Simulation summary

A15 Mo₃Si (space group Pm3̄n, no. 223)
functional: r2SCAN meta-GGA
ΔHf: -0.33 eV/atom
experimental value: formation enthalpy -125.2 kJ/mol (single crystal, 298 K)

pyrite-type OsSe₂
functional: r2SCAN meta-GGA
ΔHf: -0.27 eV/atom
experimental value: formation enthalpy -120.1 kJ/mol (cubic, 298 K)

zinc-blende HgSe
functional: DFT-LDA
ΔHf: -0.18 eV/atom
experimental value: formation enthalpy -10.35 kcal/mol (298 K)

pyrite-type OsS2 (space group Pa-3)
functional: r2SCAN0
ΔHf: -0.63 eV/atom
experimental value: formation enthalpy -35 kcal/mol (298 K)

Ca₅(BO₃)₃F (space group Cm, no. 8)
functional: vdW-DF2
ΔHf: -3.34 eV/atom

CdCl2-type NiCl2 (space group R-3m)
functional: r2SCANh
ΔHf: -1.29 eV/atom
experimental value: formation enthalpy -73 kcal/mol (298 K)

SrTa2O6 (space group Pnma)
functional: r2SCAN meta-GGA
ΔHf: -3.29 eV/atom

B1 NaBr
functional: vdW-DF3-opt2
ΔHf: -1.61 eV/atom
experimental value: formation enthalpy -359.9 kJ/mol (298 K, thermochemical tables)